Simulation summary

r²SCAN predicts that BeCdPb<sub>2</sub>Bi<sub>4</sub> (space group I-4) has a density of 7.950 g/cm³, a mean distance to the nearest neighbour of 2.704 Å, a lattice constant a of 6.541 Å, a lattice constant c of 13.39 Å and a mean distance from the Pb site to its 4 nearest neighbours of 3.025 Å.

HSE gives MgCdZn<sub>2</sub>S<sub>4</sub> (space group I-42m) a density of 3.747 g/cm³, a mean distance to the nearest neighbour of 2.397 Å, a lattice constant a of 5.576 Å, a lattice constant c of 11.28 Å and a mean distance from S to its 4 nearest neighbours of 2.426 Å.

HSE predicts that CuAuAl<sub>2</sub>S<sub>4</sub> (space group I-4) has a density of 4.650 g/cm³, a mean distance to the nearest neighbour of 2.303 Å, a lattice constant a of 5.473 Å, a lattice constant c of 10.55 Å, a mean distance from Cu to its 4 nearest neighbours of 2.353 Å and a mean distance from Au to its 4 nearest neighbours of 2.502 Å.

HSE predicts that LaAlBr<sub>6</sub> (space group Fm-3m) has a density of 3.383 g/cm³, a mean distance to the nearest neighbour of 2.549 Å, a lattice constant a of 10.82 Å and a mean distance from the Br site to its first shell of neighbours of 2.497 Å.

In the lab, ScSi2 (P6/mmm) shows a = 3.662, c = 3.879 Å (diffraction). r²SCAN predicts that ScSi2 (space group P6/mmm) has a density of 3.320 g/cm³, a mean distance to the nearest neighbour of 2.521 Å, a lattice constant a of 4.002 Å, a lattice constant c of 3.648 Å and a mean distance from the Si site to its 3 nearest neighbours of 2.310 Å.

GGA-PBEsol gives Zr2WIn (space group P4/mmm) a density of 10.04 g/cm³, a mean distance to the nearest neighbour of 2.916 Å, a lattice constant a of 3.443 Å, a lattice constant c of 6.715 Å and a mean distance from the W site to its 8 nearest neighbours of 2.872 Å.

r2SCAN+D3(BJ) gives LiHgCl3 (space group C2/m) a density of 4.286 g/cm³, a mean distance to the nearest neighbour of 2.443 Å, a lattice constant a of 12.68 Å, a lattice constant b of 3.726 Å, a lattice constant c of 10.29 Å and a β of the conventional cell of 90.28 °.

r²SCAN gives CuAl<sub>4</sub>GaO<sub>8</sub> (space group R3m) a density of 4.647 g/cm³, a mean distance to the nearest neighbour of 1.865 Å, a lattice constant a of 5.680 Å, a lattice constant c of 14.17 Å, a mean distance from Ga to its 4 nearest neighbours of 1.956 Å and a mean distance from Al to its 4 nearest neighbours of 1.879 Å.